{"compound": "Ti", "space_group": "P6/mmm", "method": "DFT-LDA", "elastic constant C13 [GPa]": 67.46, "elastic constant C33 [GPa]": 262.9, "elastic constant C44 [GPa]": 53.04, "Poisson's ratio (Hill average)": 0.295, "longitudinal speed of sound in a polycrystal [km/s]": 6.418, "transverse speed of sound in a polycrystal [km/s]": 3.461, "lab value": "C13 = 60.8 GPa (300 K, measured polycrystal stiffness), C33 = 228.4 GPa (300 K, measured polycrystal stiffness), C44 = 70.5 GPa (300 K, measured polycrystal stiffness); Ti (P63/mmc): Poisson's ratio = 0.32 (polycrystal, 295 K), transverse speed of sound = 3.12 km/s; Ti (hcp, P63/mmc): longitudinal speed of sound = 6.26 km/s"}
{"compound": "In2SeS", "space_group": "P-3m1", "method": "DFT-LDA", "elastic constant C13 [GPa]": 15.22, "elastic constant C33 [GPa]": 39.69, "elastic constant C44 [GPa]": 9.51, "Poisson's ratio (Hill average)": 0.282}